Simulation summary

Calculations on V2FeIr3 [Cmmm, no. 65] with PET-OMat-S (machine-learned potential) yield a polycrystalline shear modulus in the Voigt-Reuss-Hill approximation of 139.7 GPa, an aggregate Young's modulus Y (VRH) of 346.9 GPa, a ν (Hill average) of 0.242, a longitudinal sound speed in the polycrystalline material of 5.191 km/s, a polycrystalline shear wave velocity of 3.030 km/s and an elastic-constant Debye temperature TD of 421.7 K.
With r2SCAN, we obtain for ordered Hf0.5Zr0.5 [P-6m2, no. 187] (remark: without LO-TO splitting) a highest Γ-point phonon frequency of 120 cm⁻¹.
With r2SCAN, we obtain for Nb2CoAl3 [R-3m, no. 166] a formation enthalpy of -0.46 eV atom⁻¹.
With HSE06+D3(BJ), we obtain for C12H16Cl2CuN4O8 [P-1, no. 2] a highest spin moment of any atom of 0.708 μB.
Calculations on NiPdZn10 [Imm2] with PBEsol yield an atomic volume of 13.3 A^3/atom.
With LDA, we obtain for LiCa2AgCl6 [R3, no. 146] an onset of the high-absorption region (α ≥ 10/μm) of 4.813 eV, a 589 nm reflectivity of 10.73 %, a 589 nm refractive index of 1.974, an imaginary part of the refractive index at 589 nm of 0.000, a 193 nm refractive index of 2.589 and an imaginary part of the refractive index at 193 nm of 0.786.
With r²SCAN+D3(BJ), we obtain for TiSnSSe3 [Cm, no. 8] (+2% biaxial strain in the (100) plane, other dimensions held) an average DOS within approximately ±0.2 eV of the Fermi level of 0.234 states/eV per atom, an E(ε) − E(0) of 6.529 meV atom⁻¹ and a mean in-plane stress σ∥ (positive = tensile) of 2.248 GPa.
Calculations on Sr3Hg2P4 [C2/m, no. 12] (+1% biaxial strain in the (010) plane) with r2SCAN yield a longest P bond length in the first coordination shell of 3.198 Å and a strain perpendicular to the (010) plane of -0.597 %.
With r²SCAN+D3(BJ), we obtain for 3R-WS2 (+3% shear strain between [1-100] and [11-20]) a directional harmonic mean hole mass ⟨1/mh*⟩⁻¹ of 0.639 m0, an E(ε) − E(0) of 5.003 meV atom⁻¹ and a shear component of the stress tensor of 2.968 GPa. Experiment gives WS2 (single layer, P63/mmc) a hole mass of 0.4 m_e (monolayer, film, 110 K, ARPES).
Calculations on TaAu5 [P4/mmm, no. 123] with LDA yield an average DOS within approximately ±0.2 eV of the Fermi level of 0.467 states/eV per atom.
Calculations on Ag2HgSiS3Te [Cm, no. 8] (-2% biaxial strain in the (010) plane) with HSE06 yield a calculated direct band gap of 1.437 eV, an E(ε) − E(0) of 5.588 meV atom⁻¹ and a mean in-plane stress σ∥ (positive = tensile) of -1.747 GPa.
Calculations on Sc2FeZn4Ge2 [I4/mmm] (spins alternating (101) planes) with PBEsol yield a magnetic moment of 0.00 Bohr magnetons per atom.
Calculations on Ti3ZrIn2C2 [P-3m1, no. 164] with PET-OMAD-S (machine-learned potential) yield a formation enthalpy of -0.74 eV atom⁻¹.
With PBEsol, we obtain for HFeOSe [Pm] (-3% biaxial strain in the (010) plane) a magnetic moment of 0.02 Bohr magnetons per atom.
With HSEsol, we obtain for TaMoC2 [P-6m2, no. 187] an atomic volume of 10.6 A^3/atom.
Calculations on V2MnPd9 [P4/mmm, no. 123] (on the lattice of Nb2MnPd9) with LDA yield an average DOS within approximately ±0.4 eV of the Fermi level of 0.986 states/eV per atom, a near-EF spin polarization of 40.52 % and a highest spin moment of any atom of 3.885 μB.
With PET-OMat-S (machine-learned potential), we obtain for RuWO5 [Amm2, no. 38] (+1.5% biaxial strain in the (100) plane, other dimensions held) an E(ε) − E(0) of 8.274 meV atom⁻¹ and a mean in-plane stress σ∥ (positive = tensile) of 6.225 GPa.
With vdW-DF-C09, we obtain for CsScH2P2O8 [P21/c, no. 14] (+4.5% uniaxial strain along [100], other dimensions held) (remark: doubtful: the result may have an error that comes from the set-up or the analysis) an effective mass of electrons of 3.28 m0.
With r2SCAN, we obtain for AgAu3Ge [C2/c] a formation enthalpy of 0.07 eV atom⁻¹.
With rVV10, we obtain for C4H9PO4S [Pc] (+1% uniaxial strain along [001]) a directional harmonic mean hole mass ⟨1/mh*⟩⁻¹ of 1.819 m0, an E(ε) − E(0) of -0.041 meV atom⁻¹ and a uniaxial stress (tension positive) of 0.170 GPa.
Calculations on K2MgCoH6 [P-3m1, no. 164] (at 10 GPa) with GAM yield a calculated band gap Eg of 0.00 eV.
Calculations on MgSc2ZrO6 [R3, no. 146] with r2SCAN yield a formation enthalpy of -3.64 eV atom⁻¹.
Calculations on Sc4PAsBi2 [P2/m] with r2SCAN yield an a-axis lattice constant of 6.897 Å, a b lattice parameter of 3.984 Å, a length of lattice vector c of 7.125 Å, a density of 6.307 g cm⁻³, a mean distance to the closest neighbouring atom of 2.783 Å and a β angle of the conventional unit cell of 108.9 deg.
Calculations on LuAuSi [P-6m2] (+1.5% uniaxial strain along [0001]) with PET-OMat-S (machine-learned potential) yield an atomic volume of 19.4 A^3/atom. When unstrained LuAuSi (P-6m2) is measured, the volume is 18.79 Å³/atom (diffraction).
Calculations on ZnNbVO6 [Cm, no. 8] (+2% uniaxial strain along [100], other dimensions held) with HSE06 yield a mean distance to the closest neighbouring atom of 1.796 Å, a shortest O–neighbor distance in the first coordination shell of 1.604 Å and a longest O bond length in the first coordination shell of 2.087 Å.
Calculations on AsSb3S3Te3 [Pm, no. 6] with r²SCAN+D3(BJ) yield an As-site bond length averaged over the 6 nearest neighbours of 2.809 Å.
Calculations on BaVCl6 [R-3] (spins up-up-down) with PBEsol yield a mean distance to the closest neighbouring atom of 2.409 Å.
With r²SCAN+rVV10, we obtain for HfRe2S3Se2Te [Cm, no. 8] (-1.6% biaxial strain in the (001) plane) a longest Re bond length in the first coordination shell of 2.675 Å and a strain perpendicular to the (001) plane of 1.122 %.
Calculations on ScMnAsO [P4/nmm] (spins parallel) with PBEsol yield a highest spin moment of any atom of 1.611 μB, an average DOS within approximately ±0.4 eV of the Fermi level of 0.379 states/eV per atom and a near-EF spin polarization of -25.79 %.
Calculations on LiNbRhTl [F-43m, no. 216] with rSCAN yield a directional harmonic mean hole mass ⟨1/mh*⟩⁻¹ of 0.327 m0.
Calculations on In3GaAl6As6Sb4 [C2] (+2% uniaxial strain along [100]) with PET-OMAD-S (machine-learned potential) yield an atomic volume of 27.0 A^3/atom.
With LDA, we obtain for C2H2BClF3N [P-1, no. 2] (at 1.5 GPa) (remark: doubtful) an effective mass of electrons of 6.09 m0.